anhydrite (CaSO₄) (Cmcm, No. 63), [100] axis strained uniaxially by +1.6% by LDA (remark: doubtful) -> mh* (harmonic average over directions) 3.978 m_e
MnP-type NiSi (Pnma), +2.4% biaxial strain in the (001) plane by GFN1-xTB (tight binding) (remark: doubtful: it relaxed to a cell whose proportions differ from the given one's by over 8%) -> volume per atom 14.2 Å3/atom; vs measured: unstrained NiSi (Pnma): volume 12.15 Å³/atom (diffraction)
In₃GaNAs₃ (Pm, No. 6) by LDA -> E_form -0.14 eV per atom
orthorhombic FeS₂, (001) in-plane biaxial strain of +1% by PET-OMAD-S (machine-learned potential) -> energy difference ΔE with respect to the unstrained lattice 2.971 meV atom⁻¹, mean biaxial stress (tension positive) 3.615 GPa
In2Ga2AlN5 (R3m), +1% uniaxial strain along [11-20] by LDA -> unit-cell parameter a 3.058 Å, c-axis lattice parameter 37.73 Å, D_calc 7.548 g/cm3, mean distance to the closest neighbouring atom 2.134 Å, d_min(Ga–first shell) 2.095 Å, distance from Ga to its farthest first-shell neighbor 2.162 Å
ZnP₂O₆ (C2/c, No. 15), [001], [010] shear strain component = +6.75% by PBE -> mean distance to the closest neighbouring atom 1.583 Å, d_min(P–first shell) 1.492 Å, distance from P to its farthest first-shell neighbor 1.618 Å
CoNi₃Mn₄O₁₂ (C2/m, No. 12) by PBE+U -> calculated Eg sampled on the k-grid (possibly larger than the full-zone gap, set to 0 when less than 0.1 eV) 0.50 eV
CoPtAl₂ (P4/mmm, No. 123) by PBE -> D_calc 9.665 g/cm3, mean distance to the closest neighbouring atom 2.547 Å, unit-cell parameter a 3.000 Å, c-axis lattice parameter 5.881 Å, ⟨d⟩ from the Pt site to its 8 NNs 2.654 Å
Cd₅Zn₃S₇Se (P3m1, No. 156) by PET-OMat-S (machine-learned potential) (remark: without LO-TO splitting) -> highest Γ-point phonon frequency 310 cm⁻¹
C14 Laves phase ThMn2 (P63/mmc), +3% shear strain between [0001] and [1-100] by PBEsol -> calculated bandgap 0.00 eV
Mg₃Se₂Te (P3m1, No. 156), (0001) in-plane biaxial strain of +0.75% by PBEsol -> out-of-plane strain normal to (0001) -0.778 %
Bi₆TeSe₅ (P3m1, No. 156), (0001)-plane biaxial strain: +2%, cell clamped out of plane by PET-OMat-S+D3(BJ) (machine-learned potential) -> energy difference ΔE with respect to the unstrained lattice 6.214 meV atom⁻¹, mean biaxial stress (tension positive) 1.644 GPa
B₂Te₅ (I4/m, No. 87) by PBEsol (remark: without LO-TO splitting) -> highest Γ-point phonon frequency 631 cm⁻¹
BaLaTi₂O₆ (Fm3̄m, No. 225) by PET-OMat-S (machine-learned potential) -> volume per atom 12.8 Å3/atom
LaRh₂InPb (I4mm, No. 107) by PBEsol -> D_calc 9.936 g/cm3, mean distance to the closest neighbouring atom 2.770 Å, unit-cell parameter a 4.461 Å, c-axis lattice parameter 11.20 Å, ⟨d⟩ from the Pb site to its 5 NNs 2.688 Å
Cd₃F₂Br₂Cl₂ (Fmmm, No. 69), [001] axis strained uniaxially by +0.5% by PBE (remark: doubtful) -> mh* (harmonic average over directions) 2.916 m_e
Sn5Ge7Si4 (P3m1) by PBEsol -> volume per atom 25.4 Å3/atom
AgPbF₆ (P1̄, No. 2) by PBE -> D_calc 4.984 g/cm3, mean distance to the closest neighbouring atom 2.087 Å, unit-cell parameter a 5.598 Å, lattice constant b 5.716 Å, c-axis lattice parameter 5.905 Å, ⟨d⟩ from the Pb site to its 6 NNs 2.117 Å
BN (P6̄m2, No. 187) by GFN1-xTB (tight binding) -> modulus of rigidity (Hill average) 78.63 GPa, Young's modulus (Voigt–Reuss–Hill average) 195.1 GPa, elastic stiffness c11 837.4 GPa, elastic stiffness c12 238.8 GPa, elastic stiffness c13 0.90 GPa; vs measured: BN (cubic, F-43m): shear modulus 405 GPa (polycrystal, 298 K); BN (α, P63/mmc): Young's modulus 84.83 GPa (ceramic, 298 K, hot-pressed, parallel to pressing direction)
Sr₂TiN₂Br₂ (I4/mmm, No. 139), external pressure of 10 GPa by r2SCAN -> mh* (harmonic average over directions) 1.049 m_e
NaBiTi₂O₆ (P4/mmm, No. 123) by HSE06 -> calculated smallest direct gap 3.770 eV; vs measured: Bi0.5Na0.5TiO3 (rhombohedral perovskite, R3c): band gap 3.07 eV (powder, UV-vis absorption)
BaLa₂ZrO₆ (P2₁/c, No. 14), [010] axis strained uniaxially by -3% by PBEsol -> unit-cell parameter a 10.34 Å, lattice constant b 5.365 Å, c-axis lattice parameter 6.047 Å, D_calc 5.967 g/cm3, mean distance to the closest neighbouring atom 2.208 Å, d_min(O–first shell) 2.081 Å
La₄O₃S₃ (P2/m, No. 10), external pressure of 1.5 GPa by PBEsol -> calculated bandgap 1.11 eV
wurtzite CdTe (P6₃mc, No. 186), (0001) in-plane biaxial strain of +1% by PBE0@PBE -> calculated smallest direct gap 2.172 eV; vs measured: CdTe (P63mc): band gap 1.47 eV (film, UV-Vis absorption)
pyrite-type SnO₂ (Pa3̄, No. 205), (111) in-plane biaxial strain of -2% by PBE0@PBE -> calculated bandgap 2.95 eV; vs measured: unstrained SnO2 (rutile, P42/mnm): band gap 3.8 eV (powder, UV-vis-NIR diffuse reflectance)
In₇Sb (P6̄m2, No. 187) by PBEsol -> volume per atom 25.6 Å3/atom
MgAl₇ (R3̄m, No. 166) by PET-MAD-S 1.6 (machine-learned potential) -> modulus of rigidity (Hill average) 37.28 GPa, Young's modulus (Voigt–Reuss–Hill average) 96.28 GPa, elastic stiffness c11 127.4 GPa, elastic stiffness c12 53.46 GPa, elastic stiffness c13 48.95 GPa, elastic stiffness c33 134.1 GPa
HfZrSe₂Te₂, two-dimensional structure by PBE (remark: doubtful) -> electronic DOS in a window of about ±0.2 eV centered on the Fermi energy 0.136 states/eV per atom
HfSiC₂ (P6₃mc, No. 186), (0001)-plane biaxial strain: +1.6%, cell clamped out of plane by PBE -> mean distance to the closest neighbouring atom 1.997 Å, d_min(Si–first shell) 1.912 Å, distance from Si to its farthest first-shell neighbor 2.031 Å
Hf₃ZrO₈ (Pmm2, No. 25) by SCAN (remark: doubtful) -> mh* (harmonic average over directions) 1.274 m_e
MoAsBr (P6̄m2, No. 187) by RPBE -> electronic DOS in a window of about ±0.2 eV centered on the Fermi energy 0.931 states/eV per atom
TaRhCo2 (P4/mmm) by r2SCAN -> electronic DOS in a window of about ±0.2 eV centered on the Fermi energy 0.662 states/eV per atom, mean Fermi velocity ⟨vF⟩ 3.502 10⁵ m/s